At the DFT (r2SCAN) level, NaCuV2O6 (space group Immm) shows a total magnetic moment per atom of 0.0 μB per atom. As measured, GdPdBi (F-43m) has a band gap of 0.08 eV (polycrystal, Arrhenius slope of high-temperature resistivity). According to DFT (r2SCAN), GdPdBi (space group F-43m) has a theoretical energy band gap of 0.2 eV. When MnO (Fm-3m) is measured, the formation enthalpy is -385.2 kJ/mol, or -1.996 eV/atom (powder, tabulated thermochemical value). According to hybrid DFT (HSE06), manganese(II) oxide (MnO) (space group Cmc2₁) has an E_f of -1.9 eV/atom. At the DFT (r2SCAN) level, Cs3Li3As2 (space group R-3m) shows an E_f of -0.6 eV/atom. At the r2SCAN+U level, RhO(OH) (space group Pmn21) shows a total magnetic moment per atom of 0.0 μB per atom. Measurements on La3Se4 (I-43d) find a band gap of 0 eV (a metal, no gap). According to DFT (PBE), La3Se4 (space group I-43d) has a theoretical energy band gap of 0.0 eV. According to DFT (r2SCAN), B4 Ir4 Y1 (space group P4₂/nmc) (nonmagnetic calculation) has an E_f of -0.6 eV/atom. According to DFT (r2SCAN), Co1 Ni2 Se3 (space group P6₃/mcm) has a mass density of 7.16 g/cm^3, a formation energy with respect to competing phases of 49 meV per atom, a cohesive energy per atom of 3.89 eV/atom and a DOS(EF) of 0.37 per eV per atom. At the r2SCAN+U level, Fe2 O6 Sb1 (space group C2) shows a total magnetic moment per atom of 0.1 μB per atom. At the DFT (r2SCAN) level, NiMn2F6 (space group P-31m) shows a total magnetic moment per atom of 0.9 μB per atom. As measured, BaO (Fm-3m) has a bulk modulus of 72 GPa (adiabatic). At the DFT (r2SCAN) level, rock-salt BaO (space group Fm-3m) shows a bulk modulus of 76 GPa. According to r2SCAN+U+rVV10, FeBr₂·2H₂O (space group Cm) has a largest local moment of 3.41 Bohr magnetons, a magnetization of 0.00 T and an energy of the lowest non-ferromagnetic order relative to the ferromagnetic state of -32.5 meV per magnetic atom. According to DFT (r2SCAN), O7 Tc2 Y2 (space group Fd3̄m) has a transport spin polarization for the optimal current direction of 0.0 %, a largest altermagnetic splitting between spin-up and spin-down bands of 0.00 eV, an avg. altermagnetic splitting ΔE_avg of 0.000 eV and an energy gain of the most stable altermagnetic configuration over the lowest non-altermagnetic one of -6.0 meV per magnetic atom. According to DFT (r2SCAN), Cu2 Ge2 Np1 (space group I4/mmm) has an average volume per atom of 17 Å³ per atom. According to r2SCAN+U+rVV10, Br2 I1 Ti1 (space group C2/m) has an average volume per atom of 32 Å³ per atom. At the PBEsol+DMFT at 600 K with U = 4.5 eV level, MoKrI3 (space group P63/mmc) (u: 4.5, double counting: following, kelvin: 600) shows a magnetic-ion share of the DMFT DOS at the gap edge where that share is smaller (0 if gapless or if a wide band sets the gap) of 0.0 %. According to r2SCAN linear response, Monte Carlo, F6 Fe2 K1 Rb1 (space group I422) (transition: Néel) has a linear-response Néel temperature TN of 135 K. At the DFT (r2SCAN) level, Ni3Si (space group I4/mmm) shows an average volume per atom of 10 Å³ per atom. In the lab, GdRhIn (P-62m) shows a volume of 21.29 Å³/atom (diffraction). According to DFT (PBE), GdRhIn (space group P-62m) has an average volume per atom of 22 Å³ per atom. At the hybrid DFT (HSE06) level, Ge2 O6 Si1 (space group P2/m) shows a theoretical Eg (direct) of 4.65 eV. According to the learned potential PET-OMATPES, bismuth chromite (BiCrO₃) (space group Pnma) has an energy above the crystal of the lowest-lying other structure found after optimizing both solely with an ML potential of 0.0 meV per atom. At the RPBE against the same mixture level, ZnSc2Se4 (space group Fd-3m) (compare: mixture) shows an energy above the competing-phase mixture (RPBE) of 20 meV per atom. According to DFT (r2SCAN), Ba2 F3 Ga2 Rh2 (space group P4/nmm) has a theoretical energy band gap of 0.0 eV. According to DD-RSH-CAM with spin-orbit coupling, Ag1 In2 Li1 Se4 (space group I4̄) has a theoretical energy band gap of 2.2 eV. According to DFT (r2SCAN), As1 V2 (space group I4/mmm) has a total magnetic moment per atom of 0.0 μB per atom. According to DFT (r2SCAN), F5 Rb3 Zn1 (space group P4/mmm) has an E_f of -2.9 eV/atom. According to DFT (r2SCAN), B2 Fe3 Hf1 (space group P6/mmm) has a mass density of 9.64 g/cm^3, a formation energy with respect to competing phases of 218 meV per atom, a cohesive energy per atom of 5.77 eV/atom and a DOS(EF) of 0.50 per eV per atom. In experiments on Sr2CrOsO6 (R-3), the saturation moment per atom is 0.022 μB (polycrystal, 4.5 K, vibrating-sample magnetometry up to 35 T). At the PBE+U level, rhombohedral double perovskite Sr₂CrOsO₆ shows a total magnetic moment per atom of 0.0 μB per atom. According to PET-OMat corrected by r2SCAN, by classical dynamics at 300 K, terbium orthoborate (TbBO₃) (space group R3̄c) (temperature: 1200) has a coefficient of linear thermal expansion (CLTE) at 300 K from MD simulations using a DFT-corrected machine-learning potential of 10.6 ppm/°C. According to DFT (r2SCAN), H4 Hf1 Ni3 (space group Pmc2₁) has a mass density of 9.74 g/cm^3, a formation energy with respect to competing phases of 20 meV per atom, a cohesive energy per atom of 3.96 eV/atom and a DOS(EF) of 0.21 per eV per atom. At the DFT (r2SCAN) level, Li6Zn5O8 (space group P1) shows an E_f of -1.8 eV/atom. At the DFT (r2SCAN) level, K1 Ni1 P2 Rb1 (space group Cmcm) shows an average volume per atom of 25 Å³ per atom.